{"formula": "Hg2SSe", "sg": "P3m1", "xc": "SevenNet-0 (machine-learned potential)", "V/N [Å³/atom]": 28.9}
{"formula": "Au2Cu2In3Sn", "sg": "Pmm2", "case": "+2% biaxial strain in the (010) plane", "xc": "PET-OMat-S (machine-learned potential)", "V/N [Å³/atom]": 20.5}
{"formula": "NbMo₃S₃Se₂Te₃", "sg": "Pm, No. 6", "case": "ε_[100] = +2.25%, uniaxial", "xc": "PBE+D3(BJ)", "V/N [Å³/atom]": 20.9}
{"formula": "InC", "sg": "Fm-3m, No. 225", "xc": "PET-MAD-S 1.6 (machine-learned potential)", "V/N [Å³/atom]": 13.7}
{"formula": "Sr₂BiNbO₆", "sg": "P4/mmm, No. 123", "xc": "MACE-MPA-0 (machine-learned potential)", "V/N [Å³/atom]": 15.6}
{"formula": "Hf₃Zr₂TiN₆", "sg": "C2/m, No. 12", "xc": "DFT (r2SCAN)", "V/N [Å³/atom]": 11.4}
{"formula": "SnTiS₂Se₂", "sg": "P3m1, No. 156", "case": "(0001) biaxial strain, ε = -0.5%", "xc": "DFT-LDA", "V/N [Å³/atom]": 20.9}
{"formula": "LaH2F", "sg": "P6/mmm", "xc": "MS2", "V/N [Å³/atom]": 17.5}
{"formula": "Mn₃Ni₂₀P₆", "sg": "Fm-3m, No. 225", "xc": "DFT (PBE)", "V/N [Å³/atom]": 11.6}
{"formula": "Zr₅HfCN₅", "sg": "P3m1, No. 156", "case": "ε_[1-100] = +1.5%, uniaxial", "xc": "DFT (PBEsol)", "V/N [Å³/atom]": 12.0}
{"formula": "Ba₂SrTi₃O₉", "sg": "P-3m1, No. 164", "xc": "rigid-ion Morse (force field)", "V/N [Å³/atom]": 12.6}
{"formula": "Sc₂Pb", "sg": "P6₃/mmc, No. 194", "xc": "DFT (PBE)", "V/N [Å³/atom]": 23.7}
{"formula": "Ti₄Co₅Ni", "sg": "P4/mmm, No. 123", "case": "ε_[100] = +0.8%, uniaxial", "xc": "DFT (PBE)", "V/N [Å³/atom]": 12.7}
{"formula": "Ca₃Zn₆As₃BiP₂", "sg": "P31m, No. 157", "xc": "PET-OMAD-S+D3(BJ) (machine-learned potential)", "V/N [Å³/atom]": 19.8}
{"formula": "Mg2CdHgTe4", "sg": "Cm", "case": "+0.75% biaxial strain in the (001) plane", "xc": "MACE-MPA-0 (machine-learned potential)", "V/N [Å³/atom]": 36.1}
{"formula": "cubic perovskite CsCdF₃", "xc": "DFT (PBE)", "V/N [Å³/atom]": 19.0}
{"formula": "BaFe₂PAs", "sg": "I4mm, No. 107", "case": "(110) biaxial strain, ε = +3%", "xc": "DFT (PBE)", "V/N [Å³/atom]": 19.8}
{"formula": "WC-type MoP", "xc": "DFT (PBE)", "V/N [Å³/atom]": 14.6, "observed": "volume 14.35 Å³/atom (diffraction)"}
{"formula": "ZrSiN2O", "sg": "Cc", "xc": "DFT (r2SCAN)", "V/N [Å³/atom]": 15.4}
{"formula": "Sn5Ge3", "sg": "P-43m", "xc": "MACE-MPA-0 (machine-learned potential)", "V/N [Å³/atom]": 30.4}
{"formula": "GeBi₂Sb₂Te₇", "sg": "P-3m1, No. 164", "xc": "DFT-LDA", "V/N [Å³/atom]": 31.1}
{"formula": "Pd₂Si", "sg": "P6₃/mmc, No. 194", "case": "3 GPa", "xc": "PET-OMat-S (machine-learned potential)", "V/N [Å³/atom]": 14.2, "observed": "Pd2Si (P-62m) at ambient pressure: volume 13.94 Å³/atom (diffraction)"}
{"formula": "Sc5Ga2N7", "sg": "R-3m", "case": "+0.5% biaxial strain in the (0001) plane", "xc": "PET-OMat-S+D3(BJ) (machine-learned potential)", "V/N [Å³/atom]": 10.8}
{"formula": "OsAl₂", "sg": "I4/mmm, No. 139", "case": "(001) biaxial strain, ε = -1.6%", "xc": "DFT (r2SCAN)", "V/N [Å³/atom]": 13.5}